Simulation summary

ordered Mg0.2Zn0.8O [I-4]; DFT (PBE) (remark: doubtful: it includes the strain energy of another functional's geometry); formation energy -1.68 eV/atom
ordered GaTe0.5Se0.5 [P-6m2], arsenic substitutional on tellurium (As_Te), 1/8 substitution; PBE+D3(BJ) (remark: doubtful: the moment doesn't fit the electron count, so bands are partly filled on this k-mesh); net spin moment of the cell 0.773 μB; largest spin moment on one atom 0.055 μB
PdSeS [P21/c], (001) face, film 8.5 angstroms in thickness; DFT (PBEsol); surface energy 0.62 J/m2
AlB2N3 [Cm], neutral vacant nitrogen site (Va_N) (next to 2 B), 30 atoms per supercell; DFT (LDA); computed widest gap near the Fermi level 0.864 eV; computed gap between filled and empty levels 0.285 eV
Cd2GeSiO6 [R3]; SevenNet-0 (machine-learned potential); volume 11.3 Å³/atom
MgO [Fm-3m], neutral hydrogen in an interstitial position (H_i), 54 atoms per supercell; mBJ (remark: doubtful); computed widest gap near the Fermi level 3.372 eV; vs experiment: undoped MgO (rocksalt, Fm-3m): band gap 7.77 eV (300 K)
ordered Hf0.75Zr0.25N [R-3m], (11-20) face, film 6.4 angstroms in thickness; DFT (PBEsol); work function 3.45 eV
wurtzite AlP [P63mc], (10-10) face, film 16.7 angstroms in thickness; DFT (LDA); electron affinity 4.13 eV
YScN2 [C2/m]; DFT (PBEsol); volume 12.8 Å³/atom
Cd3SeS2 [Imm2], (100) face, film 4.2 angstroms in thickness; HSE06@PBE; electron affinity 3.59 eV
wurtzite CdTe [P63mc], (10-10) face, film 7.9 angstroms in thickness; HSE03; computed smallest direct gap 2.010 eV; vs experiment: CdTe (P63mc): band gap 1.47 eV (film, UV-Vis absorption)
HfRh3 [Pm-3m], titanium substitutional on hafnium (Ti_Hf), 1/8 substitution; DFT (r2SCAN); lattice constant a 3.905 Å; mean distance from the doped site to its 12 nearest neighbours 2.723 Å; change in volume per atom -0.862 %
NbWS4 [P-3m1]; PBE+D3(BJ); lattice constant a 3.224 Å; lattice constant c 23.99 Å
Al2GaB3N3P3 [P31m], neutral vacant phosphorus site (Va_P), 36 atoms per supercell; MS2; net spin moment of the cell 1 μB; largest spin moment on one atom 0.102 μB
chalcopyrite CuGaSe2, (110) face, film 6.0 angstroms in thickness; hybrid DFT (HSE06); computed smallest direct gap 1.962 eV; vs experiment: bulk CuGaSe2 (I-42d): band gap 1.68 eV (bulk)
Hf2ZrTiS8, two-dimensional structure; hybrid DFT (HSE06); computed widest gap near the Fermi level 1.512 eV; computed gap between filled and empty levels 1.512 eV
GeSi2 [P-3m1], (11-20) face, H-capped slab of thickness 3.9 Å; DFT (LDA); computed smallest direct gap 2.029 eV
fcc Co, (001) face, film 8.8 angstroms in thickness; revPBE (remark: doubtful: it includes the strain energy of another functional's geometry); surface energy 2.67 J/m2; vs experiment: Co (Fm-3m): mean surface energy 1.95 J/m² (solid at melting point)
Ru2PtNi2Al5 [P4/mmm], (110) surface, 4.3 Å film; DFT (PBEsol); work function 4.85 eV
2H-SiC [P63mc], (10-10) surface, 13.3 Å film, hydrogen-capped; DFT (r2SCAN); electron affinity 2.12 eV
B2 TiFe, (110) face, film 8.2 angstroms in thickness; DFT (PBEsol); density of states within about 0.2 eV of the Fermi level 0.948 states/eV per atom
ordered GeS0.5Se0.5, neutral vacant germanium site (Va_Ge) (next to 2 S and 1 Se) in a sheet, 36 atoms per supercell; DFT (r2SCAN); work function 4.85 eV
SnSe, sheet; WC; computed band gap 0.71 eV
rutile WO2; WC (remark: doubtful); density of states within about 0.4 eV of the Fermi level 0.291 states/eV per atom